CsCl-type CsAu (Pm-3m)
functional: r²SCAN+rVV10
volume: 37.2 Å³/atom
experimental value: volume 38.60 Å³/atom (293 K, diffraction)

La7Fe2Pb (P4/mbm)
functional: PBE
lattice parameter a: 12.47 Å
cell length c: 3.890 Å

CuAl (R-3m, rhombohedral), uniaxial [0001] strain of +0.5%
functional: PBE
lattice parameter a: 2.778 Å
cell length c: 12.44 Å
density ρ: 5.427 g/cm^3
average nearest-neighbor distance: 2.621 Å
shortest Al nearest-neighbour distance: 2.621 Å
distance from Al to its farthest first-shell neighbor: 2.778 Å
experimental value: unstrained CuAl (body-centered orthorhombic): density 5.13 g/cm³

Au4SnSiSb4 (Amm2)
functional: PBEsol
E_f: 0.12 eV per atom

ordered Cd0.5Hg0.5Te (Pmn21, orthorhombic)
functional: PBEsol+D3
remark: without LO-TO splitting
highest Γ-point phonon frequency: 167 cm⁻¹

TiSi5C6 (P3m1, trigonal), +1% [11-20] uniaxial strain, lateral dimensions fixed
functional: PBEsol
average nearest-neighbor distance: 1.905 Å
shortest Ti nearest-neighbour distance: 1.982 Å
distance from Ti to its farthest first-shell neighbor: 2.062 Å

Cd5Pt5Sr2 (P-6m2, hexagonal)
functional: PW91
density of states N(E) averaged over approximately EF ± 0.4 eV: 0.399 states/eV per atom

AlGaO3 (R-3, rhombohedral), uniaxial [0001] strain of +1.2%
functional: PET-OMAD-S (machine-learned potential)
ΔE vs. the undeformed cell: 1.357 meV atom⁻¹
uniaxial stress (tension positive): 3.853 GPa

ZrHfSiO6 (P3m1, trigonal)
functional: PBE
density ρ: 7.188 g/cm^3
average nearest-neighbor distance: 2.001 Å
lattice parameter a: 3.586 Å
cell length c: 8.171 Å
average distance from the Si site to its 8 nearest neighbors: 2.036 Å

AuLiO (Fddd, orthorhombic)
functional: r²SCAN
E_f: -0.99 eV per atom

hexagonal GaP
functional: HSE06
theoretical band-gap energy: 2.22 eV
experimental value: GaP (P63mc): band gap 2.19 eV (nanostructure, film, 10 K, photoluminescence excitation)

BaSrHf2O6 (Amm2)
functional: PBE
volume: 14.4 Å³/atom

Sn2ZrBa3O9 (P4/mmm, tetragonal)
functional: MACE-MPA-0 (machine-learned potential)
GH: 82.36 GPa
Young's modulus E in the Hill approximation: 205.9 GPa
C11: 254.0 GPa
C12: 76.47 GPa
C13: 78.71 GPa
C33: 259.2 GPa

NbZrCaKO6 (F-43m, cubic)
functional: SevenNet-l3i5 (machine-learned potential)
volume: 13.9 Å³/atom

ordered Hf0.75Zr0.25S1.5Se0.5 (Pm, monoclinic), under biaxial strain of +4.5% in the (001) plane, other dimensions fixed
functional: PET-MAD-S 1.6+D3(BJ) (machine-learned potential)
ΔE vs. the undeformed cell: 42.45 meV atom⁻¹
⟨σ∥⟩ (tension positive): 6.032 GPa

InTe (R3m), -1.2% biaxial strain in the (0001) plane
functional: PBE+D3(BJ)
volume: 34.2 Å³/atom
experimental value: unstrained InTe (Fm-3m): volume 29.22 Å³/atom (diffraction)

Ge5Si7 (Cm, monoclinic)
functional: PBEsol
volume: 21.1 Å³/atom

HfSi (Cmmm, orthorhombic), same cell size and shape as TiSi
functional: PBEsol
density of states N(E) averaged over approximately EF ± 0.2 eV: 0.312 states/eV per atom
average Fermi velocity: 7.159 10⁵ m/s
GH: 104.4 GPa
Young's modulus E in the Hill approximation: 276.9 GPa
Voigt-Reuss-Hill Poisson ratio ν_VRH: 0.326
longitudinal sound velocity vl (polycrystalline): 5.764 km s⁻¹

Al3PAs2 (Imm2, orthorhombic)
functional: PBEsol
longitudinal sound velocity vl (polycrystalline): 6.346 km s⁻¹
transverse wave speed cT in a polycrystalline solid: 3.553 km s⁻¹
Debye characteristic temperature from elastic data: 419.8 K

NiCoSi (F-43m, cubic)
functional: PBEsol
volume: 12.4 Å³/atom

PtPd3Ge2Si2 (Pm), +3.38% shear strain between [100] and [010]
functional: PBEsol
density of states N(E) averaged over approximately EF ± 0.2 eV: 0.256 states/eV per atom
ΔE vs. the undeformed cell: 4.489 meV atom⁻¹
tangential stress: 2.764 GPa

W3Ti3C2N4 (P3m1, trigonal)
functional: LDA
volume: 9.7 Å³/atom

Ni3PdSi4 (Pm, monoclinic), +0.75% biaxial strain parallel to (001)
functional: GFN1-xTB (tight binding)
remark: doubtful: it relaxed to a cell whose proportions differ from the given one's by over 8%
volume: 14.4 Å³/atom

wurtzite LiCl, -0.8% biaxial strain parallel to (0001)
functional: SCAN
ΔE vs. the undeformed cell: 0.390 meV atom⁻¹
⟨σ∥⟩ (tension positive): -0.347 GPa

ordered Cd0.2Zn0.8S0.8Te0.2 (R3m, rhombohedral), under biaxial strain of +2% in the (0001) plane, other dimensions fixed
functional: WC
theoretical min. direct gap: 0.182 eV

Ga2SeTe2 (R-3m, rhombohedral), same cell size and shape as Sb2SeTe2
functional: rev-vdW-DF2
density of states N(E) averaged over approximately EF ± 0.2 eV: 0.535 states/eV per atom

CdZnSSe (P3m1), +1.5% biaxial strain in the (11-20) plane
functional: Stillinger-Weber (force field)
ΔE vs. the undeformed cell: 4.177 meV atom⁻¹
⟨σ∥⟩ (tension positive): 1.880 GPa

ordered Ba0.5Sr0.5TiO3 (P4mm, tetragonal), +3% biaxial strain parallel to (001)
functional: PBEsol
electron effective mass: 0.59 m_0

RuLaSrBaO6 (R3, rhombohedral), -4.5% biaxial strain parallel to (0001)
functional: AM05
largest on-site spin moment: 1.855 Bohr magnetons

WO3 (Pm-3m), -3% uniaxial strain along [001]
functional: PBEsol
density ρ: 7.156 g/cm^3
average nearest-neighbor distance: 1.877 Å
shortest W nearest-neighbour distance: 1.847 Å
distance from W to its farthest first-shell neighbor: 1.908 Å
mean transverse strain ε_trans: 0.211 %
experimental value: unstrained WO3 (α): density 7.29 g/cm³ (theoretical (X-ray) density)

MoSe2, 2D sheet
functional: GFN1-xTB (tight binding)
electron effective mass: 0.59 m_0

MgSnS2 (P4/nmm), at 6 GPa
functional: r²SCAN+rVV10
lattice parameter a: 4.788 Å
cell length c: 7.325 Å
density ρ: 4.096 g/cm^3
average nearest-neighbor distance: 2.554 Å
shortest Mg nearest-neighbour distance: 2.446 Å
distance from Mg to its farthest first-shell neighbor: 2.446 Å